Calculated properties

Cs2BeSiH6 (P3m1) | r²SCAN | volume: 21.2 Å³/atom
triclinic KMo$_{5}$SeS$_{9}$ (P$\bar{1}$) | revTPSS | volume: 23.5 Å³/atom
orthorhombic BaSF (Cmce) | r²SCAN | volume: 23.8 Å³/atom; vs measured: BaSF (C2/m): volume = 22.68 Å³/atom (293 K, diffraction)
triclinic Sr$_{4}$Hf$_{3}$Si(BO$_{3}$)$_{8}$ (P$\bar{1}$) | r2SCAN+rVV10 | volume: 11.5 Å³/atom